SnGe₂(001) surface [Imma], H-terminated 12.0 Å slab by r²SCAN → computed minimum direct band gap 0.335 eV
ZnIn4P4S [R3m], (11-20) surface, 4.1 Å film by HSE12s → computed minimum direct band gap 2.519 eV
Ba₂CaF₆(010) surface [Immm], 5.9 Å slab by HSE → computed minimum direct band gap 7.476 eV
Hf₂PtSe₃Te₃ [Cm] by HSE12s → computed minimum direct band gap 0.836 eV
InGaS₂Se [Cmc2₁], 2D sheet, layer count 3 by rVV10 → computed minimum direct band gap 1.260 eV
Cu₂ZnBr₄(101) surface [I4̄2m], 14.9 Å slab by HSEsol → computed minimum direct band gap 3.008 eV
RbLiZnO2 [I-4m2], (100) surface, 3.5 Å film by HSE → computed minimum direct band gap 3.240 eV
MgLa₂SiO₆(100) surface [I4/m], 5.4 Å slab by HSE → computed minimum direct band gap 5.260 eV
Cu2SnS3 [Imm2], (010) surface, 22.8 Å film by HSE (remark: doubtful) → computed minimum direct band gap 0.649 eV
Hg3Zn2Se2Te3 [Cm], (010) surface, 6.5 Å film by r²SCAN → computed minimum direct band gap 1.343 eV
rock salt SrS(001) surface, 17.9 Å slab by GGA-PBEsol → computed minimum direct band gap 2.331 eV [observed: bulk SrS (NaCl structure, Fm-3m): smallest direct gap 4.83 eV (2 K, at X)]
Cd3STe2 [P3m1], (11-20) surface, 6.6 Å film by HISS → computed minimum direct band gap 2.635 eV
Cs₂In₂As₂S, slab model of the (110) surface, roughly 12 angstroms thick, using the ordered phase's crystallographic axes, outermost cesium atoms replaced by potassium by HSE12 → computed minimum direct band gap 2.029 eV
HgGeSe(110) surface [Pmn2₁], 16.6 Å slab by HSE12 → computed minimum direct band gap 1.129 eV
Na5InS4 [P21/m] by HSE → computed minimum direct band gap 3.091 eV
Ag₂Se(100) surface [Pnma], 10.5 Å slab by r²SCAN (remark: doubtful: the cells may differ in a second way, such as a distortion that only some of them made, so their differences needn't come from the stated change) → computed minimum direct band gap 0.958 eV [observed: bulk Ag2Se (P212121): band gap 0.2 eV (polycrystal)]